DFT results

We ran optB88-vdW on a sheet of GeBiSbSe4 and found that its formation enthalpy is -0.25 eV atom⁻¹. We ran revPBE on Ta2Nb3C5 (#71) (uniaxial [100] strain of +1.5%) and found that its mean atomic volume is 11.4 Å³ per atom. We ran DFT (PBEsol) on Sn2SSe (R-3m) (-1.5% biaxial strain in the (11-20) plane, other dimensions held) and found that its average nearest-neighbor distance is 2.859 Å, its minimum first-shell coordination distance d_min of S is 2.837 Å and its distance from sulfur to the furthest atom in its first coordination sphere is 2.861 Å. When Pd3Ag3Ge2 (#166) (P = 4 GPa) is calculated with DFT (PBE), the cell length a is 4.446 Å, the length of lattice vector c is 22.50 Å, the density ρ is 10.19 g/cm3, the average nearest-neighbor distance is 2.691 Å and the average distance from the Ag site to its first coordination shell is 2.915 Å. We ran DFT (PBEsol) on sinoite (disilicon dinitride oxide) (P = 20 GPa) and found that its cell length a is 8.480 Å, its unit-cell parameter b is 5.056 Å, its length of lattice vector c is 4.633 Å, its density ρ is 3.350 g/cm3, its average nearest-neighbor distance is 1.650 Å and its minimum first-shell coordination distance d_min of O is 1.619 Å. Experiment gives Si2N2O (Cmc21) a = 8.871, b = 5.491, c = 4.85 Å (diffraction, on the paper's own axes). Experiment gives Si2N2O (sinoite, Cmc21) at ambient pressure a density of 2.84 g/cm³ (calculated from X-ray cell). When SnGe2Si3N8 (#5) is calculated with SevenNet-0 (machine-learned potential), the lowest optical-branch frequency at the BZ center (negative for an imaginary mode) is 115.8 cm^-1. We ran DFT (PBEsol) on Al2PAs (#156) ([0001], [1-100] shear strain component = +2.4%) and found that its hole effective mass m_h* harmonically averaged over directions is 0.347 m_0, its E_strained − E_unstrained is 1.294 meV atom⁻¹ and its shear stress is 0.798 GPa. When GaAlNAs (R3m) is calculated with DFT (PBE), the formation enthalpy is -0.23 eV atom⁻¹. We ran DFT (PBEsol) on vanadium(II) sulfide (VS) (#63) and found that its density ρ is 5.346 g/cm3, its average nearest-neighbor distance is 2.360 Å, its cell length a is 3.132 Å, its unit-cell parameter b is 5.419 Å, its length of lattice vector c is 6.075 Å and its average distance from the S site to its 6 nearest neighbors is 2.361 Å. Experiment gives VS (hexagonal, P63/mmc) a density of 4.89 g/cm³ (theoretical density). We ran DFT (PBEsol) on indium gallium zinc oxide (InGaZnO4) (#160) ((0001) plane strained biaxially by -2%) and found that its mean atomic volume is 11.4 Å³ per atom. We ran HSE06@PBE on a free-standing 2D crystal of Al4Se3S and found that its valence band maximum below the vacuum level is 6.32 eV. We ran PET-OMat-S (machine-learned potential) on AgNbP2 (#166) and found that its lowest optical-branch frequency at the BZ center (negative for an imaginary mode) is -45.86 cm^-1. We ran SevenNet-l3i5+D3(BJ) (machine-learned potential) on InGaPAs (#25) (uniaxially strained by +2.4% along [010], zero transverse strain) (remark: without LO-TO splitting) and found that its maximum zone-center phonon frequency (no LO-TO splitting) is 331 cm^-1. We ran SevenNet-l3i5 (machine-learned potential) on Mn2FeNi (#99) (uniaxial [100] strain of +4.5%) and found that its E_strained − E_unstrained is 14.26 meV atom⁻¹ and its axial stress under uniaxial loading (tensile positive) is 8.122 GPa. We ran HSE06@PBE on GeSiO4 (#216) and found that its theoretical lowest direct bandgap is 6.233 eV. We ran DFT (PBEsol) on Cd3SeTe2 (#8) (uniaxial [001] strain of +1%) (remark: doubtful: the differences between the cells may be largely numerical noise or rounding) and found that its hole effective mass m_h* harmonically averaged over directions is 0.121 m_0.